{"formula": "BaSn2", "sg": "P-3m1", "xc": "GGA-PBEsol", "a-axis lattice constant [Å]": 4.691, "c-axis lattice parameter [Å]": 5.449, "density [g/cm3]": 5.994, "mean nearest-neighbour (NN) spacing [Å]": 3.111, "lab value": "a = 4.652, c = 5.546 Å (EuGe2-type hexagonal (hP3), earlier experiment)"}
{"formula": "YSc3O6", "sg": "R3", "case": "[0001] axis strained uniaxially by +2.4%", "xc": "GGA-PBEsol", "a-axis lattice constant [Å]": 5.460, "c-axis lattice parameter [Å]": 14.79, "density [g/cm3]": 4.170, "mean nearest-neighbour (NN) spacing [Å]": 2.101, "shortest Y–neighbor distance in the first coordination shell [Å]": 2.180, "longest Y bond length in the first coordination shell [Å]": 2.409}